First-principles data

When tetragonal Al₂MgSe₄ (space group I4̄2m) (-1.5% biaxial strain in the (001) plane) is calculated with DFT-PBEsol, the volume is 24.3 Å³/atom.
We ran OFR2 on orthorhombic CoMnRhSn (space group Pmmm) and found that its volume is 14.2 Å³/atom.
We ran SevenNet-l3i5 (machine-learned potential) on wurtzite HgTe and found that its volume is 37.0 Å³/atom. As measured, HgTe (F-43m) has a volume of 33.50 Å³/atom (diffraction).
When Zr4AgGa (space group I422) is calculated with MACE-MPA-0 (machine-learned potential), the volume is 21.2 Å³/atom.
We ran MACE-MPA-0 (machine-learned potential) on rhombohedral ordered Hg₀.₂Zn₀.₈Te (space group R3m) (+3% uniaxial strain along [1-100]) and found that its volume is 31.6 Å³/atom.
When tetragonal PdZnZr₄ (space group P4/mmm) is calculated with HISS, the volume is 20.3 Å³/atom.
When Ba4ZnCd (space group Cmmm) (-1.5% biaxial strain in the (001) plane) is calculated with DFT-HSE06, the volume is 45.5 Å³/atom.
When orthorhombic GeHfMo (space group Pnma) (+1% biaxial strain in the (010) plane) is calculated with HISS, the volume is 17.0 Å³/atom.
We ran r²SCAN+D4 on orthorhombic ordered Zn₀.₂₅Mg₀.₇₅Se₀.₂₅S₀.₇₅ (space group Pmm2) and found that its volume is 22.5 Å³/atom.
We ran DFT (LDA) on Sr2SnSiGe (space group Pm) and found that its volume is 25.8 Å³/atom.
When orthorhombic CuIrLa (space group Imma) is calculated with DFT (LDA), the volume is 17.4 Å³/atom.
When tetragonal Au₂RhSc (space group P4/mmm) (-1.5% uniaxial strain along [110]) is calculated with mBEEF, the volume is 16.1 Å³/atom.